At the PET-MAD-S 1.6 (machine-learned potential) level, La3RuGa (Fmmm, No. 69) shows a bulk modulus K of 58 GPa.

At the PBEsol level, GaAlPAs (Pmm2, No. 25) (+2.25% biaxial strain parallel to (100), zero out-of-plane strain) (remark: doubtful) shows a total (electronic + ionic) dielectric constant of 13.2.

At the BEEF-vdW level, Hf4ZnGaN2 (P-6m2, No. 187) (+1% axial strain in the [11-20] direction) shows a density of electronic states g(E) within roughly 0.2 eV on either side of the Fermi level of 0.311 states/eV per atom.

At the r2SCAN level, hexagonal tungsten silicide (P6222, No. 180) (ε = +2% along [0001], all other strain components zero) shows a median of the energy distribution of optical transitions of 3.333 eV, an E_strained − E_unstrained of 6.910 meV atom⁻¹ and a uniaxial stress (tension positive) of 8.095 GPa.

According to r2SCAN, Sr12Si3GeO4 (Pm, No. 6) (+3% axial strain in the [001] direction) has a m_e* of 0.23 m₀.

According to rVV10, C18H4F4N4Se4 (P-1, No. 2) has an atomic volume of 12.6 Å^3/atom.

According to LAK, Pb5S2SeTe2 (I4mm, No. 107) (+2.4% biaxial strain parallel to (110), zero out-of-plane strain) has an E_strained − E_unstrained of 9.223 meV atom⁻¹ and an average of the two in-plane principal stresses (tension taken as positive) of 1.720 GPa.

According to HSE03, NaPbLaBr6 (P3) has a computed lowest direct bandgap of 4.387 eV.

At the rMS-RPBEl level, Au3Ge (Pmmn) shows an atomic volume of 17.4 Å^3/atom.

At the PBEsol level, GaY3N4 (C2/m, No. 12) shows a m_e* of 0.27 m₀.

According to PBEsol, Hf3Pd2Al3 (P-62m, No. 189) (-2% axial strain in the [1-100] direction) has an atomic volume of 17.9 Å^3/atom.

At the LDA level, TlPS3 (Immm, No. 71) (remark: doubtful: it relaxed to a cell whose proportions differ from the given one's by over 8%) shows a computed band gap of 1.33 eV.

When BaMoO4 (scheelite, I41/a) is measured, the optical gap is 4.5 eV (powder, ball-milled 5 h at 500 rpm, crystallite size 24 nm, UV-Vis absorption). According to DD-PBE0, BaMoO4 (barium molybdate(VI)) (I41/amd, No. 141) has a computed band gap of 6.93 eV.

In experiments on HBr (Cmc21), the volume is 23.36 Å³/atom (diffraction). At the rev-vdW-DF2 level, HBr (hydrogen bromide) (Fm-3m, No. 225) shows an atomic volume of 14.3 Å^3/atom.

According to r2SCAN, Ba6AlSbP (P-6, No. 174) has a formation energy of -0.72 eV atom⁻¹.

At the r2SCAN level, MgNi2Al (Fm-3m) shows an atomic volume of 12.5 Å^3/atom.

According to PET-OMat-S (machine-learned potential), H4MnSb3NS6 (R3, No. 146) has a formation energy of -0.34 eV atom⁻¹.

At the PBEsol level, K2HgSiTe4 (I-42m, No. 121) (ε = +1.5% along [001], all other strain components zero) shows an E_strained − E_unstrained of 1.079 meV atom⁻¹ and a uniaxial stress (tension positive) of 0.739 GPa.

At the MACE-MPA-0 (machine-learned potential) level, Mg5Pt6Al (Immm, No. 71) shows an atomic volume of 15.6 Å^3/atom.

According to r²SCAN+rVV10, C10H22MnN4O16P4 (P-1, No. 2) (at 2.5 gigapascals) has a total magnetic moment per atom of 0.09 μB per atom.

According to r²SCAN+rVV10, ordered Hg0.6Cd0.4S (R3m, No. 160) has a density of 6.899 g cm⁻³, an average nearest-neighbor distance of 2.531 angstrom, a lattice parameter a of 4.138 angstrom, a lattice parameter c of 48.05 angstrom and an average distance from the Hg site to its 3 nearest neighbors of 2.524 angstrom.

At the AM05 level, Ti4GaC2O (P-6m2, No. 187) shows a density of electronic states g(E) within roughly 0.2 eV on either side of the Fermi level of 0.368 states/eV per atom.

At the HSE06 level, Ba3As2Sb (P-62m) (-2.4% biaxial strain in the (10-10) plane) shows a lattice parameter c of 6.473 angstrom, a density of 5.049 g cm⁻³, an average nearest-neighbor distance of 3.000 angstrom, a shortest As–X distance (X in the first shell) of 2.561 angstrom, a maximum distance from As to its first-shell neighbors of 2.561 angstrom and a lattice strain perpendicular to the (10-10) planes of 2.178 %.

At the HSE03 level, GdPd2Si2 (I4/mmm, No. 139) (-3% axial strain in the [001] direction) shows a density of electronic states g(E) within roughly 0.2 eV on either side of the Fermi level of 0.349 states/eV per atom, a spin polarization near the Fermi level of -2.98 % and a maximum spin magnetic moment on a single atom of 7.099 Bohr magnetons.